monoclinic PbRu3O8 (#12), under uniaxial strain of -3% in the [001] direction by MACE-MPA-0 (machine-learned potential) => energy relative to the unstrained cell 2.997 meV/atom, uniaxial stress, positive in tension -2.572 GPa
rhombohedral CdZnGe2O6 (#146) by GGA-PBEsol (remark: doubtful: it includes the strain energy of another functional's geometry) => formation energy -1.6 eV/atom
Rb4PtPdF12 (R-3m), at 3 GPa by HSE06@PBE => calculated band gap 3.8 eV
trigonal NiGe2 (#164) by MACE-MPA-0 (machine-learned potential) => bulk modulus 85 GPa
cubic ZrNbF6 (#225), biaxially strained by +0.5% in the (111) plane by PW91 => volume 18 Å³/atom
NiWNb2Mo4 (P4/mmm), +1.5% biaxial strain in the (001) plane by GGA-PBE => density of states at the Fermi level 1.268 states/eV per atom, mean in-plane stress, positive in tension 5.013 GPa
ZrTiSn2S8, sheet, +1% biaxial strain in its plane by optB88-vdW => electron affinity 6.8 eV
trigonal MoSSe (#156), +1% biaxial strain in (0001), no Poisson relaxation by HSE06@PBE => calculated band gap 0.7 eV [lab value: MoSSe (P3m1): band gap = 1.96 eV (film, 1 layer, 13 K, scanning tunnelling spectroscopy)]